Simulation summary

Gd2Si2O7 [P21/c]
functional: r2SCAN+U ΔSCF
Stokes shift of Ce(III) luminescence: 0.44 eV

Mg2GeSiN4 [Pmn21]
functional: r2SCAN meta-GGA
V/N: 11.1 Å³/atom

CsZr18Si18Te18 [I4/mmm]
functional: r2SCAN+rVV10
bulk elastic modulus: 25 GPa

Pd4Hg2SbTe2 [P63/mmc]
functional: r2SCAN meta-GGA
D_calc: 10.37 g cm⁻³
E_compound − E_competing phases: 78 meV atom⁻¹
E_coh: 2.97 eV/atom
total density of states (TDOS) at EF: 0.44 per eV per atom

Heusler Rh2MnGe
functional: r2SCAN meta-GGA
highest magnetic moment on any atom: 3.87 μ_B
saturation magnetization: 1.06 T
Fermi-level spin polarization magnitude: 83 %
E(lowest non-FM order) − E(FM): 144 meV per magnetic atom
experiment: saturation moment per atom 1.07 μB (L21, spontaneous magnetisation at 4.2 or 5 K)

NaWO3 [R-3c]
functional: r2SCAN meta-GGA
V/N: 11.5 Å³/atom
experiment: NaWO3 (Pm-3m): volume 11.41 Å³/atom (diffraction)

Mg24Zn4V3MoO32 [P4/mmm]
functional: r2SCAN+U
modulus of elasticity in shear: 117 GPa
Young's modulus (Y): 287 GPa

KNaLa2Ag(BO3)3 [Ima2]
functional: r2SCAN meta-GGA
OER overpotential: 0.91 V
Gibbs free energy change for converting adsorbed OH to adsorbed O: 2.14 eV
OH adsorption free energy: 1.56 eV
absolute deviation of the OH* → O* reaction free energy from 1.6 eV: 0.54 eV